Simulation summary

| Compound | Symmetry | Case | expt. | Theory | Remark | Cell volume per atom [Å³ per atom] |
|---|---|---|---|---|---|---|
| NaO | P42/mmc | - | NaO (P-62m): volume 12.48 Å³/atom (diffraction) | DFT (PBE) | - | 16.6 |
| cubic Pb3CdCs4Br12 | Im-3m | -1.2% biaxial strain in the (001) plane | - | PET-OMat-S+D3(BJ) (machine-learned potential) | - | 38.9 |
| tetragonal ThAsTe | P4/nmm | - | - | DFT (r2SCAN) | - | 27.7 |
| orthorhombic MnVRbO6 | Imma | - | - | RPBE | - | 13.6 |
| alpha-lithium antimonide | - | - | volume 19.88 Å³/atom (diffraction) | MS2 | - | 19.4 |
| hexagonal lithium phosphide | P6_3/mmc | - | volume 14.63 Å³/atom (167 K, diffraction) | DFT (PBEsol) | - | 14.5 |
| hexagonal TiAs (titanium arsenide) | P6_3/mmc | - | - | DFT (LDA) | - | 16.4 |
| cubic CuGeAs | F-43m | - | - | DFT (r2SCAN) | - | 17.6 |
| tetragonal Pt2LuSi2 | I4/mmm | - | volume 16.67 Å³/atom (diffraction) | DFT (PBEsol) | - | 16.5 |
| monoclinic MgGeC2N4 | C2/m | - | - | DFT (PBE) | - | 12.4 |
| monoclinic Sn4InPdAu2 | P2/m | +0.75% biaxial strain in the (001) plane | - | DFT (PBEsol) | - | 23.3 |
| monoclinic SnTiSr2O6 | C2/m | - | - | rigid-ion Morse (force field) | doubtful | 12.7 |
| tetragonal Ge2CO2 | I-4m2 | -2% biaxial strain in the (001) plane | - | PBE+D3 | - | 12.2 |
| cubic PdSe (palladium(II) selenide) | Fm-3m | - | PdSe (P42/mbc): volume 19.50 Å³/atom (153 K, diffraction) | SevenNet-l3i5 (machine-learned potential) | - | 18.9 |
| trigonal Al2W3Ti3C4 | P3m1 | - | - | DFT (PBE) | - | 12.5 |
| monoclinic Sn2CuAg5 | Pm | +2% biaxial strain in the (001) plane | - | PET-OMat-S (machine-learned potential) | - | 18.9 |
| MgZn3O4 | I-42m | -1.2% biaxial strain in the (001) plane | - | rigid-ion Morse (force field) | - | 11.7 |
| KLaZrNbO6 | F-43m | - | - | PET-OMAD-S (machine-learned potential) | - | 13.5 |
| hexagonal InAg | P-6m2 | -1% biaxial strain in the (11-20) plane | - | MACE-MPA-0 (machine-learned potential) | - | 21.1 |
| monoclinic TiSi2O6 | C2 | - | - | DFT (PBE) | - | 15.3 |
| tetragonal SnHfO4 | P-4m2 | - | - | DFT (PBEsol) | - | 11.2 |
| monoclinic MoWGeSi3 | Pm | +2% biaxial strain in the (001) plane | - | PET-MAD-S 1.6 (machine-learned potential) | - | 14.2 |
| orthorhombic FeLiF3 | Cmc2_1 | +2.4% biaxial strain in the (001) plane | - | DFT (LDA) | - | 10.0 |
| tetragonal In2PAs | I-42d | - | - | DFT (PBEsol) | - | 26.7 |
| PbSnTe2 | R-3m | - | - | DFT (PBE) | - | 34.2 |
| orthorhombic Ti2ZrHfN4 | Cmme | - | - | DFT (r2SCAN) | - | 10.8 |
| trigonal ZnCdTe2 | P3m1 | +0.75% uniaxial strain along [11-20] | - | bond-order (force field) | - | 30.8 |
| rhombohedral Ga2In2PAs3 | R3m | - | - | MACE-MPA-0 (machine-learned potential) | - | 25.9 |
| tetragonal MoW2Ge3Si3 | I4mm | -2% biaxial strain in the (001) plane | - | DFT (r2SCAN) | - | 13.8 |
| monoclinic Ir3TiO8 | P2/m | - | - | SevenNet-0 (machine-learned potential) | - | 11.0 |
| rhombohedral CaSrNCl | R3m | +2.4% biaxial strain in the (0001) plane | - | DFT (PBEsol) | - | 21.2 |
| rhombohedral NiAl3 (nickel trialuminide) | R-3m | -0.75% uniaxial strain along [0001] | - | PET-OMat-S (machine-learned potential) | - | 14.4 |